Calculated properties

With LDA, we obtain for the (11-20) surface of NaBiS2 (R-3m) (4.0 Å film) a calculated E_g^dir of 2.458 eV. When NaBiS2 (alloy, Fm-3m) is measured, the band gap is 1.4 eV (nanostructure, optical absorption). With HSE06@PBE, we obtain for Al2AsSb (P3m1) a calculated E_g^dir of 0.928 eV. Calculations on the (112̄0) wurtzite magnesium selenide surface (film 6.3 angstroms in thickness) with r2SCAN yield a calculated E_g^dir of 3.406 eV. In experiments on bulk MgSe (zinc blende, F-43m), the band gap is 4.05 eV (300 K). With PW91, we obtain for the (0 0 1) Cs₂CdF₄ surface (I4/mmm, tetragonal) (film 7.4 angstroms in thickness) a calculated E_g^dir of 4.611 eV. With HSE06@PBE, we obtain for BiSbSe2I2 (Pmc21) a calculated E_g^dir of 2.079 eV. With HSE06@PBE, we obtain for Ga5AlAs6 (Cm) a calculated E_g^dir of 1.057 eV. Calculations on an ultrathin sheet of Sb₂SeTe₂ (R3m, rhombohedral) (N = 3 layers) with PBE+D3(BJ) yield a calculated E_g^dir of 0.154 eV. Experiment gives bulk Sb2SeTe2 (alloy, R-3m) a band gap of 0.42 eV (98 K, FTIR). With r²SCAN+rVV10, we obtain for Sb₆Se₂Te₇ (C2/m, monoclinic) a calculated E_g^dir of 0.322 eV. With HSE06@PBE, we obtain for strontium sulfite (P2₁/m, monoclinic) a calculated E_g^dir of 5.901 eV. With HSE06, we obtain for the (11-20) surface of In2S3 (R-3) (9.7 Å film) a calculated E_g^dir of 2.186 eV. In experiments on bulk In2S3 (β, I41/amd), the smallest direct gap is 2.03 eV (300 K, optical). With PBEsol, we obtain for the (100) surface of CuSbS2 (Pnma) (6.0 Å film) a calculated E_g^dir of 0.339 eV. In experiments on bulk CuSbS2 (Pnma), the smallest direct gap is 1.6 eV (300 K, optical absorption). Calculations on an ultrathin sheet of boron phosphide (P6̄m2, hexagonal) (N = 2 layers) with LAK yield a calculated E_g^dir of 1.029 eV. Measurements on BP (F-43m) find a smallest direct gap of 4.25 eV (film, photo- and electroreflectance). Calculations on the (1 0 0) PbFCl-type SrFCl surface (film 10.4 angstroms in thickness) with r²SCAN+D3(BJ)-ATM+SOC yield a calculated E_g^dir of 5.949 eV. Calculations on the (1 1 0) lutetium pyrosilicate surface (C2/m, monoclinic) (film 15.9 angstroms in thickness) with PBE0@PBE yield a calculated E_g^dir of 6.706 eV. Measurements on bulk Lu2Si2O7 (C2/m) find an optical gap of 7.15 eV (10 K, exciton peak in synchrotron VUV luminescence excitation). With HSE06, we obtain for ordered AlP₀.₅As₀.₅ (R3m, rhombohedral) a calculated E_g^dir of 3.017 eV. Calculations on a (112̄0)-cut slab of Cd₂PCl (~9 Å thick, indexed on the ordered crystal's axes, outermost P replaced by As) with HSE06@PBE yield a calculated E_g^dir of 1.592 eV.